Calculated properties

When PaNbN2 (R-3m) is calculated with r2SCAN meta-GGA, the net magnetic moment μ is 0.0 μB/atom. When LuUAs2 (R-3m) is calculated with r2SCAN meta-GGA, the heat of formation is -1.5 eV atom⁻¹. We ran r2SCAN meta-GGA on Mn₂P₃ (#54) (no spin) and found that its average volume per atom is 12 Å^3/atom. We ran DFT (PBE) on palladium(II) chloride (#12) and found that its density is 2.91 g/cm3, its ΔE vs. competing phases is 27 meV per atom and its atomisation energy per atom is 2.70 eV atom⁻¹. In experiments on PdCl2 (orthorhombic, Pnnm), the density is 4 g/cm³ (291 K). In experiments on PdCl2 (phase not stated), the cohesive energy is 2.83 eV per atom (heats of formation). We ran DFT (PBE) on copper cobalt tin selenide (#121) and found that its density is 5.59 g/cm3, its ΔE vs. competing phases is 66 meV per atom, its atomisation energy per atom is 3.45 eV atom⁻¹ and its D(E_F) is 0.19 per eV per atom. Experimentally, it has a density of 5.66 g/cm³ (tetragonal, X-ray density). We ran r2SCAN meta-GGA on Pd₃Sb (#225) and found that its average volume per atom is 16 Å^3/atom. When MoK₂Cl₄ (#139) is calculated with r2SCAN+rVV10, the max. atomic moment is 0.73 μ_B, the spontaneous magnetization is 0.00 T and the energy advantage of parallel spin alignment over the best alternative arrangement is -120 meV per magnetic atom. We ran r2SCAN+rVV10 fit to orders, mean field on VCrLiF₆ (#163) (transition: Curie) and found that its mean-field Curie temperature from energy mapping is 183 K. We ran DFT (PBE) on Zr₃Ba₄O₁₀ (#139) (no spin) and found that its average volume per atom is 16 Å^3/atom. When Li₃NaGeO₄ (#11) is calculated with DFT (PBE), the heat of formation is -1.9 eV atom⁻¹. We ran r2SCAN meta-GGA on Pt₄Ru₄Sb (#51) and found that its shear elastic modulus is 99.7 GPa and its modulus of elasticity is 262 GPa. We ran r2SCAN meta-GGA on Li2FeO3 (C2) and found that its net magnetic moment μ is 0.0 μB/atom. When Lu5Ir3B (P63/mcm) is calculated with r2SCAN meta-GGA, the heat of formation is -0.6 eV atom⁻¹. When gallium antimonate (#65) is calculated with r2SCAN meta-GGA, the heat of formation is -1.8 eV atom⁻¹. When Sn₂Mn₅Cr₄ (#166) is calculated with DFT (PBEsol), the heat of formation is 0.2 eV atom⁻¹. We ran r2SCANh on VUF₆ (#225) and found that its theoretical electronic band gap is 1.5 eV. We ran r2SCAN meta-GGA on RhFeSr₂O₆ (#187) and found that its heat of formation is -2.0 eV atom⁻¹. We ran DFT (PBE) on GaRu₂Mg (#225) and found that its average volume per atom is 14 Å^3/atom. We ran r2SCAN+U+rVV10 on CrFeBr₄ (#7) and found that its heat of formation is -0.9 eV atom⁻¹. When LaAsTe (#62) is calculated with HSE06 hybrid DFT, the theoretical smallest direct gap is 0.48 eV. When Na2SiSe3 (P-1) is calculated with r2SCAN meta-GGA, the density is 2.83 g/cm3, the ΔE vs. competing phases is 70 meV per atom and the atomisation energy per atom is 3.35 eV atom⁻¹. We ran r2SCAN meta-GGA on CoMn₃Sc₂ (#12) and found that its average volume per atom is 15 Å^3/atom. When Ni₄SrO₈ (#166) is calculated with r2SCAN+U, the max. atomic moment is 1.68 μ_B, the spontaneous magnetization is 0.00 T and the energy advantage of parallel spin alignment over the best alternative arrangement is -3 meV per magnetic atom. When Mg(OH)₂·H₂O (#1) is calculated with r2SCAN+D3, the heat of formation is -1.6 eV atom⁻¹. We ran r2SCAN meta-GGA on CsCl-type ruthenium monosilicide (#221) and found that its theoretical electronic band gap is 0.0 eV. Experimentally, RuSi (P213) has a band gap of 0.26 eV (electrical transport). We ran r2SCAN+rVV10 on CoZnSe₂ (#160) and found that its net magnetic moment μ is 0.0 μB/atom. We ran r2SCAN meta-GGA on RbTaAs2 (R-3m) and found that its density is 6.97 g/cm3, its ΔE vs. competing phases is 112 meV per atom, its atomisation energy per atom is 4.10 eV atom⁻¹ and its D(E_F) is 0.25 per eV per atom. We ran HSE06 hybrid DFT on SnBaLi₂Se₄ (#121) and found that its theoretical smallest direct gap is 2.62 eV. As measured, it has a band gap of 2.18 eV (tetragonal). We ran DFT (PBE) on zirconia (#74) and found that its density is 2.84 g/cm3, its ΔE vs. competing phases is 141 meV per atom and its atomisation energy per atom is 7.43 eV atom⁻¹. When ZrO2 (P21/c) is measured, the cohesive energy is 7.59 eV per atom (atomization enthalpy at 298 K, from measured heats, thermochemical cycle). When ZrO2 (phase not stated) is measured, the density is 5.8 g/cm³ (engineering ceramic). We ran DFT (PBE) on aluminum monoxycarbide (#33) and found that its shear elastic modulus is 82.5 GPa and its modulus of elasticity is 209 GPa. We ran r2SCAN meta-GGA on potassium trimolybdate (#42) and found that its average volume per atom is 13 Å^3/atom. When K2Mo3O10 (C2/c) is measured, the volume is 16.02 Å³/atom (diffraction). We ran HSE06 hybrid DFT on Ca(OH)2 (P-3m1) and found that its average volume per atom is 11 Å^3/atom. Experiment gives Ca(OH)2 (P-3m1) a volume of 10.97 Å³/atom (298 K, diffraction).